Calculated properties

When Sn4TiS4Se6 (space group P3m1) (at a pressure of 4 GPa) is calculated with rVV10, the volume is 22.8 A^3/atom. When FeIr2Rh (space group I-4m2) (at a pressure of 4 GPa) is calculated with r²SCAN (remark: without LO-TO splitting), the highest optical phonon frequency at Γ is 221 cm⁻¹. When CsLuS2O8 (space group P-3m1) is calculated with HSE06, the ΔHf is -2.27 eV/atom. When PbTaO3 (space group Pm-3m) is calculated with HSE06, the ΔHf is -2.00 eV/atom. We ran SCAN on Fe2AlSi (space group P4/mmm) ((100) plane strained biaxially by -1.2%) and found that its volume is 10.4 A^3/atom. We ran PET-OMAD-S (machine-learned potential) on WNi3 (space group Pm-3n) and found that its single-crystal elastic constant C11 is 483.1 GPa, its single-crystal elastic constant C12 is 141.0 GPa and its single-crystal elastic constant C44 is -9.77 GPa. When BaCa2As2 (space group P-3m1) is calculated with HSE06, the calculated lowest direct band-gap energy E_dir is 2.256 eV. When TaCr2 (space group Fd-3m) (+0.75% biaxial strain in the (111) plane) is calculated with r²SCAN, the lowest ω_opt(Γ) (< 0 if imaginary) is 151.5 cm⁻¹. We ran OFR2 on ZrMoSe3Te (space group P3m1) (remark: doubtful: it includes the strain energy of another functional's geometry) and found that its ΔHf is -0.84 eV/atom. We ran optB86b-vdW on TiCu7 (space group Fm-3m) and found that its density of electronic states g(E) within roughly 0.2 eV on either side of the Fermi level is 0.739 states/eV per atom, its spin polarization around the Fermi energy is 53.50 % and its largest on-site spin moment is 0.496 μB. We ran DD-r2SCANH+SOC on RbAgF2 (space group R-3m) and found that its calculated lowest direct band-gap energy E_dir is 7.959 eV. When Mg3In (space group P63/mmc) is calculated with GGA-PBEsol, the volume is 22.1 A^3/atom. We ran CAM-B3LYP on ordered MgS0.5Te0.5 (space group P3m1) ((0001) plane strained biaxially by +0.75%) and found that its calculated lowest direct band-gap energy E_dir is 5.091 eV, its strain energy is 0.827 meV per atom and its average of the two in-plane principal stresses (tension taken as positive) is 0.721 GPa. As measured, unstrained BaAg2SiS4 (I-42m) has a band gap of 2.32 eV (powder, diffuse reflectance). When BaAg2SiS4 (space group I222) (at the lattice parameters of BaAg2SiSe4) is calculated with PBE0, the calculated energy band gap is 2.62 eV. When HfMoNi6 (space group P-6m2) is calculated with r²SCAN, the electrical resistivity at 300 K is 29.4 μΩ·cm. We ran GGA-PBEsol on Rh3Ir (space group Pm-3m) and found that its calculated energy band gap is 0.00 eV.